First-principles data

vdW-DF-C09 predicts that Hf$_3$TiS$_3$Se$_5$ (space group P3m1, no. 156) has a D(E) averaged from about 0.4 eV below to about 0.4 eV above E$_F$ of 0.134 states/eV per atom.

r2SCAN predicts that Ca$_7$MnIr$_2$O$_{12}$ (space group R32, no. 155) has a net magnetic moment μ of 0.26 μB/atom.

revPBE gives RbCoPBr (space group Cc, no. 9) a ΔE$_f$ of -0.57 eV atom⁻¹.

MEAM (force field) predicts that rock-salt TiN has a bulk elastic modulus of 299 GPa. Experiment gives TiN (Fm-3m) a bulk modulus of 282 GPa (powder, radial X-ray diffraction in a diamond-anvil cell at 54.7 degrees).

PBEsol+SOC predicts that a two-dimensional crystal of VMoSe$_2$Te$_2$ (remark: doubtful: it includes the strain energy of another functional's geometry) has a ΔE$_f$ of -0.44 eV atom⁻¹.

PBEsol gives a two-dimensional crystal of BN a unit-cell edge length a of 2.504 angstrom, a mean nearest-neighbour distance of 1.445 angstrom, a thickness t measured between outermost atomic centres of 0.000 angstrom, a minimum first-shell distance around B of 1.445 angstrom and a maximum first-shell bond length around boron of 1.445 angstrom.

PBE predicts that rutile HfO2 (space group P42/mnm) has a density of 9.181 g/cm3, a mean nearest-neighbour distance of 2.095 angstrom, a unit-cell edge length a of 4.860 angstrom, a lattice constant c of 3.224 angstrom and an average Hf-site bond length (6 nearest neighbors) of 2.096 angstrom. When HfO2 (tetragonal, P42/nmc) is measured, the density is 10 g/cm³ (high-temperature form).

r2SCAN predicts that Al$_4$HfTiO$_{10}$ (space group Amm2, no. 38) (remark: doubtful) has a m$_e$* of 4.04 m_0.

PBE gives TlGaSe2 (space group I222) a maximum first-shell bond length around gallium of 4.099 angstrom.

PBE gives Hf$_2$TiVO$_8$ (space group Cm, no. 8) (remark: doubtful) a m$_e$* of 6.41 m_0.

Buckingham (force field) gives TiO$_2$(B) (uniaxial [010] strain of +2.4%) a V/N of 12.1 Å^3/atom. Measurements on unstrained TiO2 (P42/mnm) find a volume of 10.41 Å³/atom (diffraction).

PET-MAD-S 1.6+D3(BJ) (machine-learned potential) predicts that TiSn$_2$S$_4$Se$_2$ (space group P3m1, no. 156) has a ΔE$_f$ of -0.83 eV atom⁻¹.

PBEsol gives InZnAs (space group F$\bar{4}$3m, no. 216) (lattice parameters set to LiZnAs values) a mean nearest-neighbour distance of 2.547 angstrom and an average In-site bond length (4 nearest neighbors) of 2.547 angstrom.

LDA predicts that InGaPSb (space group P3m1, no. 156) (lattice parameters set to InGaAsSb values) (remark: without LO-TO splitting) has an ω$_{max}$(Γ) of 296 1/cm.

PET-OMat-S (machine-learned potential) gives CoPtSi$_2$ (space group Pm, no. 6) (at 12 GPa) a V/N of 12.8 Å^3/atom.

r2SCAN predicts that WMoN$_2$ (space group P3m1, no. 156) ((10$\bar{1}$0) plane strained biaxially by -1%) has a computed band gap of 0.00 eV.

HSE06@PBE predicts that Al$_3$GaS$_6$ (space group R3, no. 146) (uniaxial [0001] strain of +1.5%) has a computed band gap of 2.64 eV.

PBE gives LuMn$_6$Al$_6$ (space group Immm, no. 71) a ΔE$_f$ of -0.25 eV atom⁻¹.

rev-vdW-DF2 gives NbWAl6 (space group P4/mmm) a D(E) averaged from about 0.2 eV below to about 0.2 eV above E$_F$ of 0.441 states/eV per atom.

PBE predicts that PdRuNi$_2$Ge$_2$Si$_2$ (space group Pm, no. 6) (at 5 GPa) has a maximum first-shell bond length around nickel of 2.485 angstrom and a relative volume change of -2.958 %.

SevenNet-0 (machine-learned potential) predicts that BaPbZr2O6 (space group Pmm2) (at 2.5 GPa) has a V/N of 15.1 Å^3/atom.

SCAN predicts that HfWO5 (space group I4mm) has a computed lowest direct band-gap energy E$_{dir}$ of 1.824 eV.

PBEsol gives SiGe (space group P$\bar{3}$m1, no. 164) a softest optical mode frequency at q = 0 (negative if unstable) of 52.69 1/cm.

LDA gives AgHgBiS$_3$ (space group Cc, no. 9) a harmonic mean of the directional hole effective masses of 0.441 m_0.

PBEsol predicts that InPS$_4$ (space group I$\bar{4}$, no. 82) has a V/N of 23.9 Å^3/atom. In the lab, it shows a volume of 23.87 Å³/atom (diffraction).

PBE+D3(BJ) gives PbZnSiS$_4$ (space group R3m, no. 160) ((0001) plane strained biaxially by -0.5%) a unit-cell edge length a of 3.529 angstrom, a lattice constant c of 42.88 angstrom, a density of 4.621 g/cm3, a mean nearest-neighbour distance of 2.410 angstrom, a minimum first-shell distance around Zn of 2.230 angstrom and a maximum first-shell bond length around zinc of 2.459 angstrom.

r2SCAN gives Cd3HgSTe3 (space group Pm) a ΔE$_f$ of -0.47 eV atom⁻¹.

PBE gives Pb$_2$ZrTiO$_6$ (space group I4/m, no. 87) (+3% biaxial strain in (001), no Poisson relaxation) (remark: doubtful: the result may have an error that comes from the set-up or the analysis) a m$_e$* of 0.82 m_0.

MACE-MPA-0 (machine-learned potential) gives NbMoIr$_3$Co$_3$ (space group Pm, no. 6) a G$_{VRH}$ of 130.6 GPa and an isotropic Young's modulus in the Voigt–Reuss–Hill (VRH) scheme of 339.6 GPa.

PBE predicts that TaW6Mo (space group P2/m) (-2% biaxial strain in the (001) plane) has a V/N of 15.9 Å^3/atom.

LDA gives CuIn$_2$GeO$_6$ (space group P$\bar{6}$m2, no. 187) ((11$\bar{2}$0) plane strained biaxially by -1.5%) a V/N of 11.5 Å^3/atom.

LDA gives Mn$_2$FeCo (space group Pmmm, no. 47) a ΔE$_f$ of 0.14 eV atom⁻¹.